Calculations on Zn3MgC4N8 in C2 with DFT (PBEsol) yield a computed Eg of 3.52 eV.

With DFT (PBEsol), we obtain for Sc2SiTe(10-10) in R-3m (d_slab = 6.8 Å) a computed Eg of 0.00 eV.

Calculations on GaZnHf4 in P4/mcc with r2SCAN meta-GGA yield a computed Eg of 0.00 eV.

Calculations on a nanosheet of GaSF in R3m (N = 2 layers) with HSE06+D3(BJ) yield a computed Eg of 1.23 eV.

Calculations on InSc2N3(100) in Pmmn (d_slab = 9.6 Å) with HSE12 yield a computed Eg of 1.26 eV.

With DFT (PBEsol), we obtain for Cu2AgCo3(11-20) in P3m1 (d_slab = 6.4 Å) a computed Eg of 0.00 eV.

With HSE06 hybrid DFT, we obtain for YGe3(110) in Cmcm (d_slab = 11.8 Å) a computed Eg of 0.00 eV.

With DFT (PBEsol), we obtain for the (001) surface of NiAu2 in C2/m (20.1 Å film) a computed Eg of 0.00 eV.

With HSE06 hybrid DFT, we obtain for SnMgSr2(110) in Fm-3m (d_slab = 14.2 Å) a computed Eg of 0.00 eV.

Experimentally, FeSrO3 (Pm-3m) has a band gap of 0.0 eV (film, ellipsometry). With DFT (PBEsol), we obtain for cubic FeSrO3 a computed Eg of 0.00 eV.

Measurements on Cr2CuSe4 (Fd-3m) find a band gap of 0 eV (spinel, metallic, no gap). With HSE06 hybrid DFT, we obtain for spinel Cr2CuSe4 a computed Eg of 0.00 eV.

Calculations on ZnBeS2(100) in Pna2_1 (d_slab = 6.2 Å) with HISS yield a computed Eg of 4.80 eV.

Calculations on Al2Zn4Ca in I4/mmm with DFT (PBEsol) yield a computed Eg of 0.00 eV.

Calculations on Hf5Te4(101) in I4/m (d_slab = 10.5 Å) with HSEsol yield a computed Eg of 0.00 eV.

With HSE06 hybrid DFT, we obtain for Cu5Rh(100) in Cmmm (d_slab = 3.7 Å) a computed Eg of 0.00 eV.

With r2SCAN meta-GGA, we obtain for Cd4AtCl7 in P1 a computed Eg of 2.71 eV.